First-principles data

compound	symmetry	observed	functional	formation energy [eV atom⁻¹]
diindium selenide (In₂Se)	Cmcm, No. 63	-	r2SCAN+rVV10	-0.40
TaNi6Al	P4/mmm	-	r2SCAN	-0.41
Sr4N2I	R-3m	-	r2SCAN+rVV10	-1.07
CsAuPuS₃	Cmcm, No. 63	-	r2SCAN+rVV10	-1.40
CaAuGa₄	Cmcm, No. 63	-	r2SCAN	-0.40
La₂YHfAs₄	P2/m, No. 10	-	r2SCAN+rVV10	-1.65
Ti₆Co₅Rh	Immm, No. 71	-	r2SCAN	-0.47
CaVSeO₆	P3̄1c, No. 163	-	r2SCAN	-2.00
ZrPdSb₂	P4/nmm, No. 129	-	r2SCAN	-0.60
ErPt	Pnma	formation enthalpy -237 kJ/mol (powder, direct synthesis calorimetry)	r2SCAN	-1.44
Cu₃Ti₂Nb₂O₁₂	C2/m, No. 12	-	r2SCAN	-2.33
Y₂MnIr₃Ge₄	P4̄m2, No. 115	-	r2SCAN	-0.76
La₂PbTe	P4/mmm, No. 123	-	r2SCAN+rVV10	-1.38
Ca2PdSi3	P6/mmm	-	r2SCAN	-0.73
Sr₆As₃N	P2₁/c, No. 14	-	r2SCAN+rVV10	-1.18
Sr₂AgZn₃Ge₄	P4̄m2, No. 115	-	r2SCAN	-0.39